At the r2SCAN+rVV10 level, the Sr₂SbH(211) surface (P4/mmm, tetragonal) shows a surface formation energy of 0.71 J/m². At the r2SCAN level, CaPtZn2 (Cmcm) shows an atomic volume of 18.9 A^3/atom. According to r2SCAN0, KY₃F₁₀ (Fm3̄m, cubic) has an atomic volume of 13.6 A^3/atom. Experimentally, it has a volume of 13.77 Å³/atom (293 K, diffraction). According to r2SCAN, ZnInAsTe (R3m, rhombohedral) (temperature: 750, phases: crystal) has a crystal volume V at T = 750 K from ab initio MD of 29.18 A^3/atom. At the r2SCAN level, strontium zinc tantalate (Sr₃ZnTa₂O₉) (P3̄m1, trigonal) shows a volumetric mass density of 7.13 g/cm3, a formation energy ΔEcp relative to the most competing phases of -12 meV/atom and a cohesive energy per atom of 6.29 eV/atom. At the perturbation theory (r2SCAN) level, In₂TeS₂ (I4₁md, tetragonal) shows an ion-clamped dielectric constant passed to AMSET of 5.5. According to Boltzmann equation in PET-OMat, on a structure that the potential relaxed and DFT didn't, FeBO3 (R-3c) (temperature: 300) has an average lattice thermal conductivity at 300 K from the Boltzmann transport equation with a machine-learned potential of 16.18 W/mK, a lattice contribution to the thermal conductivity at 300 K, maximum over all directions (Boltzmann transport, machine-learnt potential) of 16.76 W/mK, a lowest directional lattice thermal conductivity at 300 K from the Boltzmann transport equation with a machine-learning interatomic potential of 15.90 W/mK, a max-to-min anisotropy ratio of the phonon thermal conductivity at 300 K from BTE calculations with a machine-learned force field of 1.05, an average lattice thermal conductivity without isotope scattering at 300 K from the Boltzmann transport equation with a machine-learned interatomic potential of 16.40 W/mK and an average fractional linewidth Γ/ω at T = 300 K from the phonon BTE with an ML potential of 0.99 %. According to HSE06, cobalt gallate (CoGa₂O₄) (Fd3̄m, cubic) has a calculated band gap Eg of 3.57 eV. In the lab, it shows an optical gap of 3.55 eV (single crystal, melt-grown bulk, ellipsometry). According to AMSET without the carriers' screening of phonons (r2SCAN's bands fitted to HSE06's, with spin-orbit coupling), Zn₂TeS (I4̄2d, tetragonal) (temperature: 600, bands: hse06, carriers: holes, doping: 19) has a hole mobility at 600 K (AMSET) of 13 cm2/V·s, a hole mobility μh at 600 K along the second-highest-mobility axis (AMSET) of 11 cm2/V·s, a relative contribution of polar optical phonons to hole scattering in the pure crystal at 600 K of 96 %, a polar optical phonon scattering rate of holes in the pure crystal at 600 K of 148.9 per ps, a μh (p = 10¹⁹ cm⁻³, 600 K, AMSET) of 11 cm2/V·s and an AMSET-predicted p-type electrical conductivity at a carrier density of 10¹⁹ cm⁻³ and T = 600 K of 17 S/cm. At the r2SCAN level, Tb₂Ni₃Si₅ (Ibam, orthorhombic) shows a shear modulus μ of 86 GPa and a Young modulus of 215 GPa. At the AMSET without the carriers' screening of phonons (r2SCAN's bands fitted to HSE06's, with spin-orbit coupling) level, CuAlTeS (Cc, monoclinic) shows a Fröhlich scattering fraction for electrons in the impurity-free crystal at 600 K of 93 %, an n-type power factor anisotropy at 600 K (AMSET, best-axis peak over worst-axis value at the same doping) of 1.2, a maximum n-type power factor along the best axis at 600 K (AMSET) of 30.5 μW/(cm K²), an electrical conductivity at an electron concentration of 10¹⁹ cm⁻³ and 600 K (AMSET) of 85 S/cm and a μn from AMSET at 600 K and 10¹⁹ electrons/cm³ of 53 cm2/V·s. According to HSE06, KTiIO₆ (P312, trigonal) (remark: without LO-TO splitting) has a highest phonon wavenumber at q = 0 (without LO–TO splitting) of 729 cm^-1. According to r2SCAN, ScTi2N3 (Immm) has an electrical resistivity of a square nanowire 8 nm wide at 300 K (r2SCAN, with any SOC correction) of 25.3 μΩ cm, a τ_Drude (300 K, r2SCAN, SOC-corrected where applicable) of 6.9 fs, a r2SCAN Ziman electron-phonon resistivity at 77 K, SOC-corrected where applicable of 1.28 μΩ cm, an unscreened free-carrier plasma energy (r2SCAN meta-GGA, any SOC correction included) of 6.08 eV, a relative increase in electron-phonon resistivity with temperature at 300 K in r²SCAN (spin-orbit correction included, if any) of 0.454 % per K and a resistivity anisotropy ρ_max/ρ_min (r2SCAN, with any spin-orbit correction) of 1.30. According to r2SCAN, SrZr₃N₄ (R3̄m, rhombohedral) has a calculated band gap Eg of 0.00 eV. According to G0W0 with spin-orbit coupling, La₂ZnTi₃O₁₀ (I4̄m2, tetragonal) has a calculated band gap Eg of 4.02 eV. According to r2SCAN+U, the Cs₂KMoF₆(111) surface (Fm3̄m, cubic) (remark: may be polar) has a surface formation energy of 0.58 J/m². According to r2SCAN, the Ca₅Rh₂(311) surface (C2/c, monoclinic) has a surface formation energy of 0.73 J/m². At the r2SCAN level, Ti₄NbN₄ (C2/m, monoclinic) shows an atomic volume of 10.8 A^3/atom. According to PBEsol, Mn₈Ge (I4/mmm, tetragonal) has an atomic volume of 11.0 A^3/atom. At the r2SCAN level, the (110) surface of Fe2Co3Al (Cmmm) shows a workfunction of 4.38 eV. At the Slack's formula on r2SCAN's elastic constants level, MgBeS₂ (Pna2₁, orthorhombic) shows a κL (Slack, 300 K) of 4.3 W/mK. According to r2SCANh, PZT 75/25 (Pb₄Zr₃TiO₁₂) (Pm, monoclinic) has a high-frequency dielectric constant of 5.32, a frequency of the lowest Γ-point optical mode of 30 cm^-1 and a wavenumber of the highest vibrational mode at the Brillouin zone center with TO–LO splitting of 785 cm^-1. At the r2SCAN level, the Sc₅HfC₄(001) surface (C2/m, monoclinic) shows a surface formation energy of 1.42 J/m². According to r2SCAN+rVV10, Cu₂SiTe₃ (Cmc2₁, orthorhombic) has a calculated band gap Eg of 0.41 eV. At the r2SCAN+rVV10 level, HoGaO₃ (Pnma, orthorhombic) shows a volumetric mass density of 8.74 g/cm3 and a formation energy ΔEcp relative to the most competing phases of 12 meV/atom. At the PBE0 level, AlTa₂O₆ (P4₂/mnm, tetragonal) shows a net magnetic moment μ of 0.00 μB/atom. At the phonons at Γ and the response to a field (r2SCAN) level, Cu₂BeSiS₄ (I4̄2m, tetragonal) shows a static relative permittivity supplied to AMSET of 8.6 and a polar phonon effective energy ħω_eff of 61 meV. At the r2SCANh level, lanthanum zirconate (La₂Zr₂O₇) (Fd3̄m, cubic) (remark: without LO-TO splitting) shows a highest phonon wavenumber at q = 0 (without LO–TO splitting) of 747 cm^-1. At the r2SCAN level, In₂AlN₃ (Cmc2₁, orthorhombic) shows an atomic volume of 13.6 A^3/atom. At the vdW-DF-cx level, LiPb₃O₆ (R3, rhombohedral) shows a volumetric mass density of 8.64 g/cm3, a formation energy ΔEcp relative to the most competing phases of 25 meV/atom and a total DOS at the Fermi energy of 0.23 per eV per atom. According to r2SCAN, Sc₈RuAg₂ (C2/m, monoclinic) has a volumetric mass density of 4.76 g/cm3, a formation energy ΔEcp relative to the most competing phases of 23 meV/atom, a cohesive energy per atom of 4.28 eV/atom and a total DOS at the Fermi energy of 0.36 per eV per atom. According to r2SCAN+rVV10, without spin-orbit coupling, averaged at 300 K, over all directions, Ba₂In₂Se₅ (Pbca, orthorhombic) has a mean hole effective mass mh* of 0.99 m_0.